cubic Cu6CrO8 (space group Fm-3m); r2SCAN+U (remark: without scattering by spins); lattice thermal conductivity along the a axis at 300 K from the Boltzmann transport equation with r2SCAN+U: 11.88 W m⁻¹ K⁻¹; b-axis lattice thermal conductivity κl at T = 300 K from Boltzmann transport theory at the r²SCAN+U level: 11.88 W m⁻¹ K⁻¹; c-axis lattice thermal conductivity at 300 K from the Boltzmann transport equation with r2SCAN+U: 11.88 W m⁻¹ K⁻¹; largest eigenvalue of κ_lat (r2SCAN+U, phonon BTE, T = 300 K): 11.88 W m⁻¹ K⁻¹; average lattice thermal conductivity of the isotopically pure crystal at 300 K (BTE, r2SCAN+U): 12.32 W m⁻¹ K⁻¹
trigonal SrNi2F6 (space group P-31m); r2SCAN+U (remark: without scattering by spins); lattice thermal conductivity along the a axis at 300 K from the Boltzmann transport equation with r2SCAN+U: 4.75 W m⁻¹ K⁻¹; b-axis lattice thermal conductivity κl at T = 300 K from Boltzmann transport theory at the r²SCAN+U level: 4.75 W m⁻¹ K⁻¹; c-axis lattice thermal conductivity at 300 K from the Boltzmann transport equation with r2SCAN+U: 3.62 W m⁻¹ K⁻¹; largest eigenvalue of κ_lat (r2SCAN+U, phonon BTE, T = 300 K): 4.75 W m⁻¹ K⁻¹; average lattice thermal conductivity of the isotopically pure crystal at 300 K (BTE, r2SCAN+U): 4.39 W m⁻¹ K⁻¹
orthorhombic Fe2Al2Sb2O9 (space group Pbam); r2SCAN+U (remark: without scattering by spins); lattice thermal conductivity along the a axis at 300 K from the Boltzmann transport equation with r2SCAN+U: 8.33 W m⁻¹ K⁻¹; b-axis lattice thermal conductivity κl at T = 300 K from Boltzmann transport theory at the r²SCAN+U level: 8.98 W m⁻¹ K⁻¹; c-axis lattice thermal conductivity at 300 K from the Boltzmann transport equation with r2SCAN+U: 11.66 W m⁻¹ K⁻¹; largest eigenvalue of κ_lat (r2SCAN+U, phonon BTE, T = 300 K): 11.66 W m⁻¹ K⁻¹; average lattice thermal conductivity of the isotopically pure crystal at 300 K (BTE, r2SCAN+U): 9.72 W m⁻¹ K⁻¹
orthorhombic Mg14FeVO16 (space group Pmmm); r2SCAN+U (remark: without scattering by spins); lattice thermal conductivity along the a axis at 300 K from the Boltzmann transport equation with r2SCAN+U: 21.59 W m⁻¹ K⁻¹; b-axis lattice thermal conductivity κl at T = 300 K from Boltzmann transport theory at the r²SCAN+U level: 24.57 W m⁻¹ K⁻¹; c-axis lattice thermal conductivity at 300 K from the Boltzmann transport equation with r2SCAN+U: 20.38 W m⁻¹ K⁻¹; largest eigenvalue of κ_lat (r2SCAN+U, phonon BTE, T = 300 K): 24.57 W m⁻¹ K⁻¹; average lattice thermal conductivity of the isotopically pure crystal at 300 K (BTE, r2SCAN+U): 22.80 W m⁻¹ K⁻¹
Mg2FeO4 (space group Cmmm); r2SCAN+U (remark: without scattering by spins); lattice thermal conductivity along the a axis at 300 K from the Boltzmann transport equation with r2SCAN+U: 16.36 W m⁻¹ K⁻¹; b-axis lattice thermal conductivity κl at T = 300 K from Boltzmann transport theory at the r²SCAN+U level: 14.63 W m⁻¹ K⁻¹; c-axis lattice thermal conductivity at 300 K from the Boltzmann transport equation with r2SCAN+U: 40.10 W m⁻¹ K⁻¹; largest eigenvalue of κ_lat (r2SCAN+U, phonon BTE, T = 300 K): 40.10 W m⁻¹ K⁻¹; average lattice thermal conductivity of the isotopically pure crystal at 300 K (BTE, r2SCAN+U): 24.59 W m⁻¹ K⁻¹
hollandite TiO2 (space group I4/m); r2SCAN+U; lattice thermal conductivity along the a axis at 300 K from the Boltzmann transport equation with r2SCAN+U: 4.53 W m⁻¹ K⁻¹; b-axis lattice thermal conductivity κl at T = 300 K from Boltzmann transport theory at the r²SCAN+U level: 4.53 W m⁻¹ K⁻¹; c-axis lattice thermal conductivity at 300 K from the Boltzmann transport equation with r2SCAN+U: 9.10 W m⁻¹ K⁻¹; largest eigenvalue of κ_lat (r2SCAN+U, phonon BTE, T = 300 K): 9.10 W m⁻¹ K⁻¹; mean free path at which the normalized cumulative κph reaches 0.5 at 300 K in r²SCAN+U BTE calculations: 35.1 nm; average lattice thermal conductivity of the isotopically pure crystal at 300 K (BTE, r2SCAN+U): 6.07 W m⁻¹ K⁻¹ [measured: TiO2 (phase not stated): thermal conductivity 12.6 W/(m K) (along c, 309 K); TiO2 (rutile, P42/mnm): thermal conductivity 8.79 W/(m K) (single crystal, in the basal plane, 291 K)]
rhombohedral MgCoTi(AsO4)3 (space group R3c); r2SCAN+U (remark: without scattering by spins); lattice thermal conductivity along the a axis at 300 K from the Boltzmann transport equation with r2SCAN+U: 2.35 W m⁻¹ K⁻¹; b-axis lattice thermal conductivity κl at T = 300 K from Boltzmann transport theory at the r²SCAN+U level: 2.35 W m⁻¹ K⁻¹; c-axis lattice thermal conductivity at 300 K from the Boltzmann transport equation with r2SCAN+U: 2.47 W m⁻¹ K⁻¹; largest eigenvalue of κ_lat (r2SCAN+U, phonon BTE, T = 300 K): 2.47 W m⁻¹ K⁻¹; average lattice thermal conductivity of the isotopically pure crystal at 300 K (BTE, r2SCAN+U): 2.39 W m⁻¹ K⁻¹
LiNbO3-type ZnTiO3 (space group R3c); r2SCAN+U; lattice thermal conductivity along the a axis at 300 K from the Boltzmann transport equation with r2SCAN+U: 5.25 W m⁻¹ K⁻¹; b-axis lattice thermal conductivity κl at T = 300 K from Boltzmann transport theory at the r²SCAN+U level: 5.25 W m⁻¹ K⁻¹; c-axis lattice thermal conductivity at 300 K from the Boltzmann transport equation with r2SCAN+U: 5.91 W m⁻¹ K⁻¹; largest eigenvalue of κ_lat (r2SCAN+U, phonon BTE, T = 300 K): 5.91 W m⁻¹ K⁻¹; mean free path at which the normalized cumulative κph reaches 0.5 at 300 K in r²SCAN+U BTE calculations: 34.1 nm; average lattice thermal conductivity of the isotopically pure crystal at 300 K (BTE, r2SCAN+U): 5.51 W m⁻¹ K⁻¹
tetragonal Cu5MgO8 (space group I-4m2); r2SCAN+U (remark: without scattering by spins); lattice thermal conductivity along the a axis at 300 K from the Boltzmann transport equation with r2SCAN+U: 14.44 W m⁻¹ K⁻¹; b-axis lattice thermal conductivity κl at T = 300 K from Boltzmann transport theory at the r²SCAN+U level: 14.44 W m⁻¹ K⁻¹; c-axis lattice thermal conductivity at 300 K from the Boltzmann transport equation with r2SCAN+U: 12.15 W m⁻¹ K⁻¹; largest eigenvalue of κ_lat (r2SCAN+U, phonon BTE, T = 300 K): 14.44 W m⁻¹ K⁻¹; average lattice thermal conductivity of the isotopically pure crystal at 300 K (BTE, r2SCAN+U): 13.81 W m⁻¹ K⁻¹
trigonal CoSb2O6 (space group P-31m); r2SCAN+U (remark: without scattering by spins); lattice thermal conductivity along the a axis at 300 K from the Boltzmann transport equation with r2SCAN+U: 13.56 W m⁻¹ K⁻¹; b-axis lattice thermal conductivity κl at T = 300 K from Boltzmann transport theory at the r²SCAN+U level: 13.56 W m⁻¹ K⁻¹; c-axis lattice thermal conductivity at 300 K from the Boltzmann transport equation with r2SCAN+U: 9.30 W m⁻¹ K⁻¹; largest eigenvalue of κ_lat (r2SCAN+U, phonon BTE, T = 300 K): 13.56 W m⁻¹ K⁻¹; average lattice thermal conductivity of the isotopically pure crystal at 300 K (BTE, r2SCAN+U): 12.20 W m⁻¹ K⁻¹
rhombohedral MnCrTi(PO4)3 (space group R3c); r2SCAN+U (remark: without scattering by spins); lattice thermal conductivity along the a axis at 300 K from the Boltzmann transport equation with r2SCAN+U: 3.15 W m⁻¹ K⁻¹; b-axis lattice thermal conductivity κl at T = 300 K from Boltzmann transport theory at the r²SCAN+U level: 3.15 W m⁻¹ K⁻¹; c-axis lattice thermal conductivity at 300 K from the Boltzmann transport equation with r2SCAN+U: 2.74 W m⁻¹ K⁻¹; largest eigenvalue of κ_lat (r2SCAN+U, phonon BTE, T = 300 K): 3.15 W m⁻¹ K⁻¹; average lattice thermal conductivity of the isotopically pure crystal at 300 K (BTE, r2SCAN+U): 3.02 W m⁻¹ K⁻¹
spinel CdFe2O4 (space group Fd-3m); r2SCAN+U (remark: without scattering by spins); lattice thermal conductivity along the a axis at 300 K from the Boltzmann transport equation with r2SCAN+U: 10.10 W m⁻¹ K⁻¹; b-axis lattice thermal conductivity κl at T = 300 K from Boltzmann transport theory at the r²SCAN+U level: 10.10 W m⁻¹ K⁻¹; c-axis lattice thermal conductivity at 300 K from the Boltzmann transport equation with r2SCAN+U: 10.10 W m⁻¹ K⁻¹; largest eigenvalue of κ_lat (r2SCAN+U, phonon BTE, T = 300 K): 10.10 W m⁻¹ K⁻¹; average lattice thermal conductivity of the isotopically pure crystal at 300 K (BTE, r2SCAN+U): 10.25 W m⁻¹ K⁻¹
monoclinic NiMnSb2O6 (space group C2/c); r2SCAN+U (remark: without scattering by spins); lattice thermal conductivity along the a axis at 300 K from the Boltzmann transport equation with r2SCAN+U: 4.56 W m⁻¹ K⁻¹; b-axis lattice thermal conductivity κl at T = 300 K from Boltzmann transport theory at the r²SCAN+U level: 4.11 W m⁻¹ K⁻¹; c-axis lattice thermal conductivity at 300 K from the Boltzmann transport equation with r2SCAN+U: 5.97 W m⁻¹ K⁻¹; largest eigenvalue of κ_lat (r2SCAN+U, phonon BTE, T = 300 K): 6.01 W m⁻¹ K⁻¹; average lattice thermal conductivity of the isotopically pure crystal at 300 K (BTE, r2SCAN+U): 4.81 W m⁻¹ K⁻¹
triclinic SrMgFe(PO4)2 (space group P-1); r2SCAN+U (remark: without scattering by spins); lattice thermal conductivity along the a axis at 300 K from the Boltzmann transport equation with r2SCAN+U: 1.46 W m⁻¹ K⁻¹; b-axis lattice thermal conductivity κl at T = 300 K from Boltzmann transport theory at the r²SCAN+U level: 1.37 W m⁻¹ K⁻¹; c-axis lattice thermal conductivity at 300 K from the Boltzmann transport equation with r2SCAN+U: 1.14 W m⁻¹ K⁻¹; largest eigenvalue of κ_lat (r2SCAN+U, phonon BTE, T = 300 K): 1.57 W m⁻¹ K⁻¹; average lattice thermal conductivity of the isotopically pure crystal at 300 K (BTE, r2SCAN+U): 1.33 W m⁻¹ K⁻¹
trigonal TlMn2Cl6 (space group P-31m); r2SCAN+U+rVV10 (remark: without scattering by electrons or spins; metallic, and in good metals electrons carry most of the heat; the lattice part leaves out scattering by electrons, so may be too high); lattice thermal conductivity along the a axis at 300 K from the Boltzmann transport equation with r2SCAN+U: 0.99 W m⁻¹ K⁻¹; b-axis lattice thermal conductivity κl at T = 300 K from Boltzmann transport theory at the r²SCAN+U level: 0.99 W m⁻¹ K⁻¹; c-axis lattice thermal conductivity at 300 K from the Boltzmann transport equation with r2SCAN+U: 0.71 W m⁻¹ K⁻¹; average lattice thermal conductivity of the isotopically pure crystal at 300 K (BTE, r2SCAN+U): 0.90 W m⁻¹ K⁻¹; largest eigenvalue of κ_lat (r2SCAN+U, phonon BTE, T = 300 K): 0.99 W m⁻¹ K⁻¹
monoclinic Li2NiO3 (space group C2/m); r2SCAN+U; lattice thermal conductivity along the a axis at 300 K from the Boltzmann transport equation with r2SCAN+U: 14.72 W m⁻¹ K⁻¹; b-axis lattice thermal conductivity κl at T = 300 K from Boltzmann transport theory at the r²SCAN+U level: 13.57 W m⁻¹ K⁻¹; c-axis lattice thermal conductivity at 300 K from the Boltzmann transport equation with r2SCAN+U: 8.19 W m⁻¹ K⁻¹; largest eigenvalue of κ_lat (r2SCAN+U, phonon BTE, T = 300 K): 14.72 W m⁻¹ K⁻¹; mean free path at which the normalized cumulative κph reaches 0.5 at 300 K in r²SCAN+U BTE calculations: 24.2 nm; average lattice thermal conductivity of the isotopically pure crystal at 300 K (BTE, r2SCAN+U): 12.14 W m⁻¹ K⁻¹
monoclinic Pr2NiTiO6 (space group P21/c); r2SCAN+U (remark: without scattering by spins); lattice thermal conductivity along the a axis at 300 K from the Boltzmann transport equation with r2SCAN+U: 5.42 W m⁻¹ K⁻¹; b-axis lattice thermal conductivity κl at T = 300 K from Boltzmann transport theory at the r²SCAN+U level: 4.04 W m⁻¹ K⁻¹; c-axis lattice thermal conductivity at 300 K from the Boltzmann transport equation with r2SCAN+U: 5.64 W m⁻¹ K⁻¹; largest eigenvalue of κ_lat (r2SCAN+U, phonon BTE, T = 300 K): 5.72 W m⁻¹ K⁻¹; average lattice thermal conductivity of the isotopically pure crystal at 300 K (BTE, r2SCAN+U): 5.07 W m⁻¹ K⁻¹
α-Cu(IO3)2; r2SCAN+U (remark: without scattering by spins); lattice thermal conductivity along the a axis at 300 K from the Boltzmann transport equation with r2SCAN+U: 1.82 W m⁻¹ K⁻¹; b-axis lattice thermal conductivity κl at T = 300 K from Boltzmann transport theory at the r²SCAN+U level: 1.18 W m⁻¹ K⁻¹; c-axis lattice thermal conductivity at 300 K from the Boltzmann transport equation with r2SCAN+U: 1.74 W m⁻¹ K⁻¹; largest eigenvalue of κ_lat (r2SCAN+U, phonon BTE, T = 300 K): 2.17 W m⁻¹ K⁻¹; average lattice thermal conductivity of the isotopically pure crystal at 300 K (BTE, r2SCAN+U): 1.61 W m⁻¹ K⁻¹
monoclinic SrCuCdF7 (space group P21/c); r2SCAN+U (remark: without scattering by spins); lattice thermal conductivity along the a axis at 300 K from the Boltzmann transport equation with r2SCAN+U: 0.88 W m⁻¹ K⁻¹; b-axis lattice thermal conductivity κl at T = 300 K from Boltzmann transport theory at the r²SCAN+U level: 0.96 W m⁻¹ K⁻¹; c-axis lattice thermal conductivity at 300 K from the Boltzmann transport equation with r2SCAN+U: 0.98 W m⁻¹ K⁻¹; largest eigenvalue of κ_lat (r2SCAN+U, phonon BTE, T = 300 K): 1.00 W m⁻¹ K⁻¹; average lattice thermal conductivity of the isotopically pure crystal at 300 K (BTE, r2SCAN+U): 0.94 W m⁻¹ K⁻¹
Ni2Ge3O8 (space group C2/m); r2SCAN+U (remark: without scattering by spins); lattice thermal conductivity along the a axis at 300 K from the Boltzmann transport equation with r2SCAN+U: 13.70 W m⁻¹ K⁻¹; b-axis lattice thermal conductivity κl at T = 300 K from Boltzmann transport theory at the r²SCAN+U level: 19.00 W m⁻¹ K⁻¹; c-axis lattice thermal conductivity at 300 K from the Boltzmann transport equation with r2SCAN+U: 22.64 W m⁻¹ K⁻¹; largest eigenvalue of κ_lat (r2SCAN+U, phonon BTE, T = 300 K): 23.02 W m⁻¹ K⁻¹; average lattice thermal conductivity of the isotopically pure crystal at 300 K (BTE, r2SCAN+U): 18.95 W m⁻¹ K⁻¹
wolframite-type MnMoO4; r2SCAN+U (remark: without scattering by spins); lattice thermal conductivity along the a axis at 300 K from the Boltzmann transport equation with r2SCAN+U: 4.49 W m⁻¹ K⁻¹; b-axis lattice thermal conductivity κl at T = 300 K from Boltzmann transport theory at the r²SCAN+U level: 2.73 W m⁻¹ K⁻¹; c-axis lattice thermal conductivity at 300 K from the Boltzmann transport equation with r2SCAN+U: 7.07 W m⁻¹ K⁻¹; largest eigenvalue of κ_lat (r2SCAN+U, phonon BTE, T = 300 K): 7.14 W m⁻¹ K⁻¹; average lattice thermal conductivity of the isotopically pure crystal at 300 K (BTE, r2SCAN+U): 4.80 W m⁻¹ K⁻¹
Ni3(AsO4)2 (space group Cmce); r2SCAN+U (remark: without scattering by spins); lattice thermal conductivity along the a axis at 300 K from the Boltzmann transport equation with r2SCAN+U: 14.87 W m⁻¹ K⁻¹; b-axis lattice thermal conductivity κl at T = 300 K from Boltzmann transport theory at the r²SCAN+U level: 12.98 W m⁻¹ K⁻¹; c-axis lattice thermal conductivity at 300 K from the Boltzmann transport equation with r2SCAN+U: 16.60 W m⁻¹ K⁻¹; largest eigenvalue of κ_lat (r2SCAN+U, phonon BTE, T = 300 K): 16.60 W m⁻¹ K⁻¹; average lattice thermal conductivity of the isotopically pure crystal at 300 K (BTE, r2SCAN+U): 14.96 W m⁻¹ K⁻¹
triclinic Cu3ZnV4O14 (space group P1); r2SCAN+U (remark: without scattering by spins); lattice thermal conductivity along the a axis at 300 K from the Boltzmann transport equation with r2SCAN+U: 1.51 W m⁻¹ K⁻¹; b-axis lattice thermal conductivity κl at T = 300 K from Boltzmann transport theory at the r²SCAN+U level: 1.46 W m⁻¹ K⁻¹; c-axis lattice thermal conductivity at 300 K from the Boltzmann transport equation with r2SCAN+U: 1.87 W m⁻¹ K⁻¹; largest eigenvalue of κ_lat (r2SCAN+U, phonon BTE, T = 300 K): 1.88 W m⁻¹ K⁻¹; average lattice thermal conductivity of the isotopically pure crystal at 300 K (BTE, r2SCAN+U): 1.56 W m⁻¹ K⁻¹
Mg2CoNb2O8 (space group C2/c); r2SCAN+U (remark: without scattering by spins); lattice thermal conductivity along the a axis at 300 K from the Boltzmann transport equation with r2SCAN+U: 4.60 W m⁻¹ K⁻¹; b-axis lattice thermal conductivity κl at T = 300 K from Boltzmann transport theory at the r²SCAN+U level: 4.81 W m⁻¹ K⁻¹; c-axis lattice thermal conductivity at 300 K from the Boltzmann transport equation with r2SCAN+U: 6.29 W m⁻¹ K⁻¹; largest eigenvalue of κ_lat (r2SCAN+U, phonon BTE, T = 300 K): 6.41 W m⁻¹ K⁻¹; average lattice thermal conductivity of the isotopically pure crystal at 300 K (BTE, r2SCAN+U): 5.24 W m⁻¹ K⁻¹
manganosite (MnO); r2SCAN+U (remark: without scattering by spins); lattice thermal conductivity along the a axis at 300 K from the Boltzmann transport equation with r2SCAN+U: 14.55 W m⁻¹ K⁻¹; b-axis lattice thermal conductivity κl at T = 300 K from Boltzmann transport theory at the r²SCAN+U level: 14.55 W m⁻¹ K⁻¹; c-axis lattice thermal conductivity at 300 K from the Boltzmann transport equation with r2SCAN+U: 14.55 W m⁻¹ K⁻¹; largest eigenvalue of κ_lat (r2SCAN+U, phonon BTE, T = 300 K): 14.55 W m⁻¹ K⁻¹; average lattice thermal conductivity of the isotopically pure crystal at 300 K (BTE, r2SCAN+U): 14.55 W m⁻¹ K⁻¹ [measured: thermal conductivity 11 W/(m K) (298 K)]
magnesite (MgCO3) (space group R-3c); r2SCAN+U; lattice thermal conductivity along the a axis at 300 K from the Boltzmann transport equation with r2SCAN+U: 17.79 W m⁻¹ K⁻¹; b-axis lattice thermal conductivity κl at T = 300 K from Boltzmann transport theory at the r²SCAN+U level: 17.79 W m⁻¹ K⁻¹; c-axis lattice thermal conductivity at 300 K from the Boltzmann transport equation with r2SCAN+U: 17.67 W m⁻¹ K⁻¹; largest eigenvalue of κ_lat (r2SCAN+U, phonon BTE, T = 300 K): 17.79 W m⁻¹ K⁻¹; mean free path at which the normalized cumulative κph reaches 0.5 at 300 K in r²SCAN+U BTE calculations: 21.8 nm; average lattice thermal conductivity of the isotopically pure crystal at 300 K (BTE, r2SCAN+U): 18.21 W m⁻¹ K⁻¹ [measured: thermal conductivity 5.84 W/(m K) (magnesite, 293 K), thermal conductivity 7.32 W/(m K) (polycrystal, 99% dense, 308 K, steady state)]
monoclinic CuO (space group C2/c); r2SCAN+U (remark: without scattering by spins); lattice thermal conductivity along the a axis at 300 K from the Boltzmann transport equation with r2SCAN+U: 67.54 W m⁻¹ K⁻¹; b-axis lattice thermal conductivity κl at T = 300 K from Boltzmann transport theory at the r²SCAN+U level: 44.58 W m⁻¹ K⁻¹; c-axis lattice thermal conductivity at 300 K from the Boltzmann transport equation with r2SCAN+U: 34.21 W m⁻¹ K⁻¹; largest eigenvalue of κ_lat (r2SCAN+U, phonon BTE, T = 300 K): 68.95 W m⁻¹ K⁻¹; average lattice thermal conductivity of the isotopically pure crystal at 300 K (BTE, r2SCAN+U): 49.79 W m⁻¹ K⁻¹ [measured: thermal conductivity 17.7 W/(m K) (ceramic, 310.9 K), thermal conductivity 13.5 W/(m K) (298 K)]
triclinic ZnFeSn2O6 (space group P1); r2SCAN+U (remark: without scattering by spins); lattice thermal conductivity along the a axis at 300 K from the Boltzmann transport equation with r2SCAN+U: 7.22 W m⁻¹ K⁻¹; b-axis lattice thermal conductivity κl at T = 300 K from Boltzmann transport theory at the r²SCAN+U level: 7.03 W m⁻¹ K⁻¹; c-axis lattice thermal conductivity at 300 K from the Boltzmann transport equation with r2SCAN+U: 6.26 W m⁻¹ K⁻¹; largest eigenvalue of κ_lat (r2SCAN+U, phonon BTE, T = 300 K): 7.43 W m⁻¹ K⁻¹; average lattice thermal conductivity of the isotopically pure crystal at 300 K (BTE, r2SCAN+U): 6.67 W m⁻¹ K⁻¹
monoclinic LuWO4 (space group P2/c); r2SCAN+U (remark: without scattering by spins); lattice thermal conductivity along the a axis at 300 K from the Boltzmann transport equation with r2SCAN+U: 7.47 W m⁻¹ K⁻¹; b-axis lattice thermal conductivity κl at T = 300 K from Boltzmann transport theory at the r²SCAN+U level: 4.53 W m⁻¹ K⁻¹; c-axis lattice thermal conductivity at 300 K from the Boltzmann transport equation with r2SCAN+U: 7.73 W m⁻¹ K⁻¹; largest eigenvalue of κ_lat (r2SCAN+U, phonon BTE, T = 300 K): 8.14 W m⁻¹ K⁻¹; average lattice thermal conductivity of the isotopically pure crystal at 300 K (BTE, r2SCAN+U): 6.62 W m⁻¹ K⁻¹
CoNb2O6 (space group Pbcn); r2SCAN+U (remark: without scattering by spins); lattice thermal conductivity along the a axis at 300 K from the Boltzmann transport equation with r2SCAN+U: 4.82 W m⁻¹ K⁻¹; b-axis lattice thermal conductivity κl at T = 300 K from Boltzmann transport theory at the r²SCAN+U level: 4.87 W m⁻¹ K⁻¹; c-axis lattice thermal conductivity at 300 K from the Boltzmann transport equation with r2SCAN+U: 6.89 W m⁻¹ K⁻¹; largest eigenvalue of κ_lat (r2SCAN+U, phonon BTE, T = 300 K): 6.89 W m⁻¹ K⁻¹; average lattice thermal conductivity of the isotopically pure crystal at 300 K (BTE, r2SCAN+U): 5.54 W m⁻¹ K⁻¹
rhombohedral CdNi2TeO6 (space group R3); r2SCAN+U (remark: without scattering by spins); lattice thermal conductivity along the a axis at 300 K from the Boltzmann transport equation with r2SCAN+U: 6.64 W m⁻¹ K⁻¹; b-axis lattice thermal conductivity κl at T = 300 K from Boltzmann transport theory at the r²SCAN+U level: 6.64 W m⁻¹ K⁻¹; c-axis lattice thermal conductivity at 300 K from the Boltzmann transport equation with r2SCAN+U: 6.07 W m⁻¹ K⁻¹; largest eigenvalue of κ_lat (r2SCAN+U, phonon BTE, T = 300 K): 6.64 W m⁻¹ K⁻¹; average lattice thermal conductivity of the isotopically pure crystal at 300 K (BTE, r2SCAN+U): 6.53 W m⁻¹ K⁻¹
orthorhombic TiGeO4 (space group Cmmm); r2SCAN+U+rVV10; lattice thermal conductivity along the a axis at 300 K from the Boltzmann transport equation with r2SCAN+U: 19.05 W m⁻¹ K⁻¹; b-axis lattice thermal conductivity κl at T = 300 K from Boltzmann transport theory at the r²SCAN+U level: 21.37 W m⁻¹ K⁻¹; c-axis lattice thermal conductivity at 300 K from the Boltzmann transport equation with r2SCAN+U: 33.74 W m⁻¹ K⁻¹; r2SCAN+U BTE 4ph share of heat-carrying phonon scattering at T = 300 K: 4.3 %; mean free path at which the normalized cumulative κph reaches 0.5 at 300 K in r²SCAN+U BTE calculations: 32.6 nm; average lattice thermal conductivity of the isotopically pure crystal at 300 K (BTE, r2SCAN+U): 25.21 W m⁻¹ K⁻¹